We ran r2SCAN on Sc5Hf5Ge6 (space group Amm2) (remark: 38% if the elements aren't told apart) and found that its relative area of the most exposed facet family in the Wulff construction is 26 %. We ran r2SCAN on the (100) surface of Y5Ge4 (yttrium germanide) (space group Cmce) and found that its molecular H2 adsorption energy (DFT, r2SCAN) is -0.33 eV. We ran r²SCAN+rVV10 on Zn3TeS2 (space group Cc) and found that its rigidity modulus is 31 GPa and its Young's modulus E is 82 GPa. We ran r2SCAN on Cu(BF4)F (space group C2/c) and found that its rigidity modulus is 12 GPa and its Young's modulus E is 31 GPa. When Cs3AgTe2 (space group R-3c) is calculated with G0W0 with spin-orbit coupling, the theoretical Eg is 3.40 eV. We ran r2SCAN on the (10-14) surface of NaZn4As3 (sodium zinc arsenide) (space group R-3m) and found that its surface energy γ is 0.37 J m-2. We ran r²SCAN+rVV10 on Rb2MgO2 (rubidium magnesium oxide) (space group Ibam) and found that its rigidity modulus is 14 GPa and its Young's modulus E is 39 GPa. We ran the study of doping limits (r²SCAN, against HSE06's band edges) on Ga2Al4O9 (gallium aluminum oxide) (space group P-3c1) and found that its VBM-referenced Fermi energy at the hole-doping limit is 1.05 eV. When HfTa5C6 (hafnium tantalum carbide) (space group C2/m) is calculated with PBEsol, the net spin moment is 0.00 Bohr magnetons per atom. We ran r2SCAN on TlIn2GaSe4 (thallium indium gallium selenide) (space group I222) and found that its formation energy from the elements is -0.62 eV atom⁻¹. When wurtzite gallium(III) phosphide is calculated with HSE06, the theoretical minimum direct band gap is 2.20 eV and the theoretical band gap including spin-orbit coupling is 2.17 eV. Measurements on GaP (P63mc) find a band gap of 2.19 eV (nanostructure, film, 10 K, photoluminescence excitation). Measurements on GaP (wurtzite, P63mc) find a band gap of 2.13 eV (nanostructure, 4 K). When the (010) surface of CuAuTe4 (space group P2/c) is calculated with r²SCAN+rVV10, the E_vac − EF is 4.66 eV. When intermetallic Co4Pt (space group I4/m) is calculated with r²SCAN+rVV10, the bulk modulus B0 is 216 GPa. We ran r2SCAN on Li3Cu7P4 (space group R3m) and found that its rigidity modulus is 30 GPa and its Young's modulus E is 82 GPa. When the (111) surface of Ba5Rh14B10 (space group Fmmm) is calculated with the study of adsorption in HSE06 (starting from r²SCAN's structures), the CO adsorption energy (HSE06) is -2.785 eV. We ran r2SCAN on the (100) surface of CaBeSi2N4 (space group I-4) and found that its surface energy γ is 1.22 J m-2. We ran r2SCAN on intermetallic NiZn4 (space group I4/m) and found that its formation energy from the elements is -0.14 eV atom⁻¹. We ran r2SCAN on the (11-20) surface of MgHfO3 (space group R3c) and found that its molecular H2 adsorption energy (DFT, r2SCAN) is -0.28 eV. When BaAlH5 (barium aluminum hydride) (space group Pmn2_1) is calculated with r2SCAN, the theoretical Eg is 3.54 eV. When HfCoGe2 (hafnium cobalt germanide) (space group Pbam) is calculated with r2SCAN, the volume is 15.1 Å³/atom. We ran r2SCAN on Ti6ON (space group P-31c) and found that its rigidity modulus is 102 GPa and its Young's modulus E is 255 GPa. When Sc3P2S (space group Immm) is calculated with PBEsol, the formation energy from the elements is -1.77 eV atom⁻¹. We ran G₀W₀@r²SCAN (with r²SCAN's spin-orbit coupling added) on WO3 (space group P21/c) and found that its smallest direct bandgap in single-shot GW (G₀W₀) with spin–orbit effects is 3.25 eV and its theoretical offset of the smallest direct gap above the band gap in G0W0 with SOC is 0.00 eV. When Ba2Zr3VF20 (barium zirconium vanadium fluoride) (space group P1) is calculated with HSE06, the theoretical Eg is 3.57 eV. When intermetallic ScHf (space group P-6m2) is calculated with r2SCAN, the elongation of the equilibrium crystal habit is 1.04, the particle flatness (Wulff model) is 1, the mean specific surface energy of the Wulff polyhedron is 1.616 J m-2, the formation energy at a particle size of 5 nm is 0.326 eV atom⁻¹ and the particle sphericity from the Wulff construction is 0.96. When SrGa2 (space group P6/mmm) is calculated with r²SCAN+rVV10, the formation energy from the elements is -0.60 eV atom⁻¹. We ran r2SCAN on a neutral Cu vacancy defect in CuHgInTe3 (copper mercury indium telluride) (space group C222_1) (Cu-rich conditions) and found that its formation enthalpy is 0.21 eV. When erbium titanate pyrochlore is calculated with HSE06 (remark: 4f levels left out), the theoretical minimum direct band gap is 4.54 eV. We ran r²SCAN+rVV10 on BaCu3Se3 (barium copper selenide) (space group C2/m) and found that its formation energy from the elements is -0.77 eV atom⁻¹. When spinel nickel germanate is calculated with r²SCAN+U, the formation energy from the elements is -1.59 eV atom⁻¹. We ran r2SCAN on Be32TeSe31 (space group P-43m) and found that its theoretical density is 4.27 g cm⁻³, its E_hull (compound itself excluded from the hull) is 5 meV/atom and its cohesion energy is 4.08 eV atom⁻¹. When the (101) surface of Sr5La6Nb4O24 (strontium lanthanum niobium oxide) (space group I4_1/a) is calculated with r2SCAN (remark: may be polar), the surface energy γ is 1.15 J m-2.